DFT results

* triclinic Ga7Te8Cl5 in P1, #1: r²SCAN+rVV10 magnetization M 0.00 μB/atom
* Zr6Al2N in Fm-3m: DFT-r2SCAN density ρ 5.86 g/cm3, energy relative to competing phases 107 meV atom⁻¹, cohesive energy (E_coh) 5.76 eV atom⁻¹, electronic DOS g(EF) 0.89 per eV per atom
* tetragonal Na2CuSbS4 in I-4, #82, elements: metals: DFT-HSE06 E_form of the lowest-energy stoichiometric antisite pair 0.46 eV
* rhombohedral PbLaRhTiO6 in R3, #146: DFT-r2SCAN density ρ 8.06 g/cm3, cohesive energy (E_coh) 5.84 eV atom⁻¹
* trigonal nickel beryllium aluminum silicide (Ni3BeAlSi) in P3m1, #156: DFT-r2SCAN bulk modulus 197 GPa
* orthorhombic cobalt manganese oxide (CoMnO4) in Pmc21, #26: r²SCAN+U+rVV10 shear modulus G 47 GPa, E-modulus 117 GPa
* rhombohedral zirconium cadmium tin boride (Zr5Cd4SnB8) in R3m, #160, element: Sn: r²SCAN, with a core hole mean Sn 3d5/2 BE (with core hole) 484.79 eV, largest Sn 3d5/2 core-level shift between any two sites 0.00 eV
* Be3TeSe2 in P61: r²SCAN+rVV10 density ρ 4.61 g/cm3, energy relative to competing phases 37 meV atom⁻¹, cohesive energy (E_coh) 4.01 eV atom⁻¹
* scheelite-type YVO4 in I41/a: r²SCAN+U bulk modulus 155 GPa [experimental value: bulk modulus 138 GPa (powder, high-pressure XRD)]
* orthorhombic NaLiSr4BiAsTe2 in Pmmn, #59: r²SCAN+rVV10 volume per atom 31.7 Å³ per atom
* monoclinic BaSiP2 in C2/c, #15: DFT-HSE06 theoretical minimum direct energy gap 1.45 eV, theoretical E_gap with SO coupling 1.43 eV
* Sr2CaCd2As2Se2 in R-3m: r²SCAN+rVV10 density ρ 5.17 g/cm3, energy relative to competing phases 11 meV atom⁻¹, cohesive energy (E_coh) 3.73 eV atom⁻¹
* tetragonal RaAc11Sb4Te8 in P4/mmm, #123: r²SCAN+rVV10 density ρ 7.64 g/cm3, energy relative to competing phases 19 meV atom⁻¹, cohesive energy (E_coh) 4.85 eV atom⁻¹, electronic DOS g(EF) 0.41 per eV per atom
* orthorhombic VSiAs in Pnma, #62: DFT-PBEsol formation energy per atom -0.49 eV atom⁻¹
* tetragonal zirconium nickel silicide (ZrNi4Si2) in P42/mnm, #136, (301) facet, no spin: DFT-r2SCAN surface energy σ 2.35 J/m2
* orthorhombic copper scandium oxide (Cu2Sc2O5) in Pna21, #33: r²SCAN+U volume per atom 11.2 Å³ per atom [experimental value: volume 11.26 Å³/atom (diffraction)]
* Mg3In28CrN32 in P3m1: DFT-r2SCAN volume per atom 15.3 Å³ per atom
* (0001) hexagonal intermetallic CoIr2 surface in P63/mmc, #194: DFT-r2SCAN surface energy σ 1.90 J/m2
* (001) tetragonal ZrGeSb surface in P4/nmm, #129, slab: large: RPBE adsorption energy of atomic hydrogen at the GGA-RPBE level 0.09 eV, DFT-RPBE OH adsorption energy 0.32 eV, RPBE adsorption energy difference ΔE_H − ΔE_OH -0.24 eV
* tetragonal calcium vanadium molybdenum oxide (Ca8VMo7O32) in P-4, #81: r²SCAN+U formation energy per atom -2.64 eV atom⁻¹
* trigonal MgSb2O6 in P321, #150: r²SCAN+rVV10 bulk modulus 161 GPa
* monoclinic BSe in C2/m, #12: r²SCAN+rVV10 shear modulus G 33 GPa, E-modulus 80 GPa
* (103) beta-MoGe2 surface: r²SCAN+rVV10 surface energy σ 2.00 J/m2
* LiMg4Zn2AlO8 in I4/mmm: r²SCAN+rVV10 bulk modulus 175 GPa
* monoclinic actinium aluminum oxide (Ac3AlO6) in P21/c, #14, (112) facet: DFT-r2SCAN (remark: perhaps lowered by a distortion) surface energy σ 1.01 J/m2
* monoclinic sodium lutetium copper selenide (NaLu2CuSe4) in P2/m, #10: DFT-HSE06 theoretical minimum direct energy gap 2.35 eV, theoretical E_gap with SO coupling 1.97 eV
* orthorhombic iron aluminum silicide (Fe3Al3Si2) in Pnna, #52: DFT-r2SCAN shear modulus G 95 GPa, E-modulus 234 GPa
* skippenite (Bi2TeSe2) in R-3m: HSE06 with spin-orbit coupling ΔEg (smallest vertical gap minus band gap, HSE06 with SOC) 0.04 eV, spin–orbit lowering of the HSE06 gap Eg 0.97 eV
* Na2Se in P63/mmc: HSE06+D3 formation energy per atom -1.06 eV atom⁻¹ [experimental value: Na2Se (Fm-3m): formation enthalpy -341.4 kJ/mol (298 K)]
* Na22Ge8Se7 in P-3: DFT-HSE06 theoretical minimum direct energy gap 1.82 eV, theoretical E_gap with SO coupling 1.81 eV
* Ir2Be2Zn in I4/mmm: DFT-r2SCAN density ρ 13.60 g/cm3, energy relative to competing phases 45 meV atom⁻¹, cohesive energy (E_coh) 5.15 eV atom⁻¹, electronic DOS g(EF) 0.33 per eV per atom
* orthorhombic gallium aluminum antimonide (Ga2Al3Sb5) in Imm2, #44, (010) facet: r²SCAN+rVV10 surface energy σ 0.67 J/m2